First-principles data

* V2Co2Mn2O9 (P-3c1, trigonal): r²SCAN highest spin magnetic moment among all atomic sites 4.380 μB
* Li2CoSn2 (I41/amd): GGA-PBE highest spin magnetic moment among all atomic sites 0.000 μB
* LMP (R-3, rhombohedral): GGA-PBE (remark: not the ground state) highest spin magnetic moment among all atomic sites 4.487 μB, ΔE relative to Pnma 71.93 meV per atom [experimental value: LiMnPO4 (olivine, Pnma): ordered moment 5.2 μB (for Mn, neutron diffraction)]
* V8YSb5 (Pmmn, orthorhombic): GGA-PBE highest spin magnetic moment among all atomic sites 0.000 μB
* sodium chromium disulfide (P-3m1, trigonal): LDA+U highest spin magnetic moment among all atomic sites 2.958 μB [experimental value: NaCrS2 (R-3m): ordered moment 2.48 μB (for Cr, powder neutron diffraction)]
* sodium iron arsenide (P4/nmm, tetragonal), -2% (001) biaxial strain: GGA-PBE highest spin magnetic moment among all atomic sites 1.687 μB, energy difference ΔE with respect to the unstrained lattice 4.412 meV per atom, avg. in-plane stress (+ = tension) -1.965 GPa [experimental value: NaFeAs (P4/nmm): ordered moment 0.1 μB (for Fe, roughly, in the orthorhombic phase that forms on cooling)]
* manganese dibromide, isolated sheet, using the FeBr2 cell parameters: revPBE highest spin magnetic moment among all atomic sites 4.431 μB
* Cr2CaGe2O8 (P-3c1, trigonal): r²SCAN highest spin magnetic moment among all atomic sites 2.780 μB
* NbGaMnO5 (C2/c, monoclinic): PBE+U highest spin magnetic moment among all atomic sites 4.630 μB
* Ba3Ir2CoO9 (P63/mmc): PBE+U highest spin magnetic moment among all atomic sites 2.830 μB
* ZnMn2O4 (Imma), -0.5% biaxial strain in the (001) plane: GGA-PBE highest spin magnetic moment among all atomic sites 4.067 μB
* W3MnCs2O12 (R-3m, rhombohedral): r²SCAN highest spin magnetic moment among all atomic sites 2.790 μB